crystal	symmetry	system	functional	remark	result	expt.
HfSn4S10	C2/m	two-dimensional structure, 1 layer	PBE+D3(BJ)	doubtful: the k-mesh, or the interpolation on it, may be too coarse	cleaving energy 0.4 J/m²	-
lonsdaleite-type Sn	-	-	PBE+SOC	-	calculated band gap 0.0 eV	Sn (Fd-3m): band gap 0 eV (at an unstated temperature)